Simulation summary

PET-OMAD-S (machine-learned potential) predicts that monoclinic InGaAl₂SbAs₃ (Pm, #6) (at 3 GPa) has a cell volume per atom of 24 A^3/atom.
PBE+U predicts that GdFe6Tl6 (Immm) has a cell volume per atom of 19 A^3/atom.
PBE+D3(BJ) gives orthorhombic InB<sub>3</sub>N<sub>4</sub> (Imm2) a cell volume per atom of 11 A^3/atom.
SevenNet-0 (machine-learned potential) gives double perovskite Ba<sub>2</sub>YNbO<sub>6</sub> ((110) biaxial strain, ε = -1.5%) a cell volume per atom of 15 A^3/atom. When unstrained Ba2YNbO6 (Fm-3m) is measured, the volume is 14.99 Å³/atom (diffraction).
vdW-DF-cx gives fluorite-type NiSi<sub>2</sub> a cell volume per atom of 13 A^3/atom. In experiments on NiSi2 (Fm-3m), the volume is 13.17 Å³/atom (diffraction).
MACE-MPA-0 (machine-learned potential) gives TiTaAl2 (C2/m) (-1.5% uniaxial strain along [010]) a cell volume per atom of 16 A^3/atom.
PBE+D3(BJ) predicts that Ca2PI (R-3m) has a cell volume per atom of 29 A^3/atom. In the lab, Ca2PI (R-3m) shows a volume of 29.75 Å³/atom (diffraction).
r2SCAN meta-GGA predicts that orthorhombic TiGeO<sub>4</sub> (Cmmm) has a cell volume per atom of 10 A^3/atom.
r2SCAN meta-GGA predicts that simple cubic Sb (external pressure of 1.5 GPa) has a cell volume per atom of 29 A^3/atom. Measurements on Sb (Pm-3m) at ambient pressure find a volume of 31.55 Å³/atom (diffraction).
MACE-MPA-0 (machine-learned potential) gives monoclinic Ti-Mo compound TiMo<sub>7</sub> (C2/m) a cell volume per atom of 16 A^3/atom.
GGA-PBE gives B1 PbS (external pressure of 1.5 GPa) a cell volume per atom of 26 A^3/atom. In the lab, PbS (Fm-3m) at ambient pressure shows a volume of 26.15 Å³/atom (diffraction).
SevenNet-l3i5 (machine-learned potential) predicts that monoclinic OsSbS (P2<sub>1</sub>/c) (+1.5% [100] uniaxial strain) has a cell volume per atom of 19 A^3/atom.
GGA-PBEsol gives hexagonal Ba-Ag compound BaAg<sub>5</sub> (P6/mmm) a cell volume per atom of 23 A^3/atom. Experiment gives BaAg5 (P6/mmm) a volume of 21.94 Å³/atom (diffraction).
PET-MAD-S 1.6+D3(BJ) (machine-learned potential) predicts that trigonal In<sub>8</sub>Te<sub>2</sub>Se<sub>3</sub>S<sub>3</sub> (P3m1) (-0.8% [1-100] uniaxial strain) has a cell volume per atom of 30 A^3/atom.
DFT-LDA predicts that rocksalt VC (Fm-3m) ((001) biaxial strain, ε = -2%) has a cell volume per atom of 8 A^3/atom. As measured, unstrained VC (Fm-3m) has a volume of 9.14 Å³/atom (diffraction).
DFT-LDA predicts that monoclinic magnesium zinc oxide (MgZn<sub>3</sub>O<sub>4</sub>) (Pm) (Pm ordered phase, 38% dissimilar pairs) has a cell volume per atom of 11 A^3/atom.
DFT-LDA gives monoclinic VCuCl<sub>2</sub>F (P2/m) (remark: not the ground state) a cell volume per atom of 16 A^3/atom.
PET-OMat-S (machine-learned potential) predicts that cubic Sc-Zr-Pd compound ScZrPd<sub>4</sub> (F-43m) has a cell volume per atom of 17 A^3/atom.
DFT-LDA predicts that BiSbSe3 (R3m) (-1% uniaxial strain along [11-20]) has a cell volume per atom of 26 A^3/atom.
GGA-PBE predicts that tetragonal Co<sub>2</sub>OS (P-4m2) (spin polarisation off) has a cell volume per atom of 12 A^3/atom.
GGA-PBE predicts that tetragonal hafnium molybdenum oxide (HfMoO<sub>5</sub>) (I4mm) has a cell volume per atom of 19 A^3/atom.
SevenNet-0+D3(BJ) (machine-learned potential) gives rhombohedral TiSi<sub>3</sub>O<sub>8</sub> (R-3m) (R3m ordered phase, 12% dissimilar pairs) a cell volume per atom of 19 A^3/atom.
PBEsol+D3 gives zincblende InAs (F-43m) ((001) biaxial strain, ε = -4.5%) a cell volume per atom of 27 A^3/atom. Measurements on unstrained InAs (F-43m) find a volume of 27.79 Å³/atom (diffraction).
PET-OMat-S (machine-learned potential) predicts that tetragonal sodium bismuth selenide (NaBiSe<sub>2</sub>) (P4/mmm) has a cell volume per atom of 26 A^3/atom.
CHGNet 0.3.0 (machine-learned potential) predicts that tetragonal barium bismuth tantalum oxide (Ba<sub>2</sub>BiTaO<sub>6</sub>) (P4/mmm) (external pressure of 6 GPa) has a cell volume per atom of 16 A^3/atom.
PET-OMat-S (machine-learned potential) gives rhombohedral Sc<sub>2</sub>InB<sub>2</sub>N<sub>5</sub> (R-3m) a cell volume per atom of 9 A^3/atom.
SevenNet-l3i5 (machine-learned potential) gives trigonal Ga<sub>2</sub>CO (P3m1) a cell volume per atom of 13 A^3/atom.
GGA-PBE gives rhombohedral CoNiC₂O₆ (R-3, #148) a cell volume per atom of 9 A^3/atom.
PET-OMAD-S (machine-learned potential) predicts that monoclinic tantalum tungsten titanium carbide (Ta<sub>4</sub>WTi<sub>2</sub>C<sub>7</sub>) (Cm) ((001) biaxial strain, ε = -1.6%) has a cell volume per atom of 10 A^3/atom.
PET-OMat-S (machine-learned potential) gives tetragonal Mn-Fe-Co compound MnFeCo<sub>6</sub> (P4/mmm) ((100) biaxial strain, ε = +2.4%) (remark: doubtful) a cell volume per atom of 11 A^3/atom.
GFN1-xTB (tight binding) predicts that orthorhombic SbB<sub>3</sub>N<sub>4</sub> (Pmm2) has a cell volume per atom of 13 A^3/atom.
GGA-PBEsol predicts that cubic cadmium zinc telluride (CdZn<sub>3</sub>Te<sub>4</sub>) (P-43m) has a cell volume per atom of 29 A^3/atom.